Simulation summary

β-TeO2 in Pbca, #61 by r²SCAN -> volume 15.9 Å³ per atom [experiment: volume 15.36 Å³/atom (diffraction)]
KLuMo2O8 in P-3m1, #164 by r²SCAN -> volume 18.3 Å³ per atom [experiment: KLuMo2O8 (Pbcn): volume 14.95 Å³/atom (100 K, diffraction)]